First-principles data

At the DFT-PBE level, RhRu (space group No. 12) (biaxial ε_∥ = +0.8%, (100) plane) shows a volume of 14.1 Å³/atom. According to rVV10, Ti3S4Se2 (space group No. 164) has a volume of 20.6 Å³/atom. At the DFT-PBE level, NbLi2AsO6 (space group No. 146) shows a volume of 10.9 Å³/atom. According to rigid-ion Morse (force field), ordered Sn0.25Ge0.75O2 (space group No. 71) has a volume of 10.0 Å³/atom. According to CHGNet 0.3.0 (machine-learned potential), rock salt vanadium nitride (space group No. 225) has a volume of 8.8 Å³/atom. As measured, it has a volume of 8.77 Å³/atom (diffraction). At the PET-OMat-S (machine-learned potential) level, Fe3MnPtNi (space group P4mm) (-0.75% biaxial strain in the (001) plane) shows a volume of 11.6 Å³/atom. According to Stillinger-Weber (force field), ordered CdS0.8Se0.2 (space group No. 44) (uniaxially strained by +1.2% along [001]) has a volume of 25.5 Å³/atom. According to DFT-r2SCAN, Cu3Au-type InLa3 has a volume of 32.7 Å³/atom. In experiments on it, the volume is 32.88 Å³/atom (diffraction). At the rev-vdW-DF2 level, Cd2SeTe (space group C2/m) shows a volume of 27.8 Å³/atom. According to DFT-PBEsol, Mg3PAs (space group No. 67) (biaxial ε_∥ = -3%, (100) plane) has a volume of 21.9 Å³/atom. At the DFT-r2SCAN level, iron triantimonide skutterudite shows a volume of 24.1 Å³/atom. According to MACE-MPA-0 (machine-learned potential), Pb2LaNaO6 (space group No. 121) has a volume of 14.9 Å³/atom. At the rev-vdW-DF2 level, Ge2ScGaTe5 (space group P3m1) shows a volume of 28.0 Å³/atom. At the PET-OMAD-S (machine-learned potential) level, TlSbO3 (space group No. 148) (remark: doubtful: it relaxed to a cell whose proportions differ from the given one's by over 8%) shows a volume of 22.5 Å³/atom. In experiments on TlSbO3 (P6322), the volume is 17.40 Å³/atom (diffraction). At the PET-OMAD-S+D3(BJ) (machine-learned potential) level, α-silicon nitride (space group No. 159) (biaxial ε_∥ = -3%, (0001) plane) shows a volume of 10.0 Å³/atom. Experiment gives unstrained Si3N4 (P31c) a volume of 10.49 Å³/atom (diffraction). According to DFT-PBE, MnNbB4 (space group No. 47) has a volume of 8.6 Å³/atom. According to SevenNet-0 (machine-learned potential), Pb2Cs2Br3Cl3 (space group No. 166) (biaxial ε_∥ = +2%, (0001) plane) has a volume of 41.1 Å³/atom. According to DFT-PBEsol, SnZnAc2 (space group No. 225) (biaxial ε_∥ = -0.5%, (001) plane) has a volume of 30.7 Å³/atom. At the DFT (LDA) level, α-CsPbI3 (space group Pm-3m) (at 1 GPa) shows a volume of 44.5 Å³/atom. As measured, CsPbI3 (Pnma) at ambient pressure has a volume of 47.46 Å³/atom (295 K, diffraction). According to DFT-PBEsol, In3Au (space group No. 139) has a volume of 22.3 Å³/atom. According to DFT-PBE, MgGeSi2P4 (space group No. 82) has a volume of 21.0 Å³/atom. At the SCAN level, AlGa2PAs2 (space group No. 156) (biaxial ε_∥ = -0.75%, (11-20) plane) shows a volume of 21.7 Å³/atom. At the rev-vdW-DF2 level, ReTaSe4 (space group No. 187) shows a volume of 21.1 Å³/atom. According to DFT-PBEsol, MnNiTi2O6 (space group R3) (remark: not the ground state) has a volume of 10.2 Å³/atom. At the r2SCAN+rVV10 level, Ba2AlTaO6 (space group Fm-3m) shows a volume of 12.6 Å³/atom. According to DFT-r2SCAN, Al2Li3 (space group No. 166) (biaxial ε_∥ = +3.6%, (11-20) plane) has a volume of 17.2 Å³/atom. According to PET-OMat-S+D3(BJ) (machine-learned potential), Tl4Ga4SSe7 (space group Pm) (+2% biaxial strain in the (001) plane) has a volume of 27.7 Å³/atom. According to SCAN, ZnRhNiSi (space group No. 216) (at 6 gigapascals) has a volume of 11.9 Å³/atom. At the DFT-r2SCAN level, Al2LuLaO6 (space group No. 164) shows a volume of 12.2 Å³/atom. At the DFT-PBEsol level, TaSbSe5 (space group No. 107) shows a volume of 44.7 Å³/atom. According to PET-MAD-S 1.6 (machine-learned potential), ordered PbS0.5Se0.5 (space group No. 227) has a volume of 28.1 Å³/atom. According to PET-OMat-S (machine-learned potential), AlCu2Mn Heusler alloy (space group No. 225) has a volume of 13.0 Å³/atom. Measurements on it find a volume of 13.17 Å³/atom (diffraction).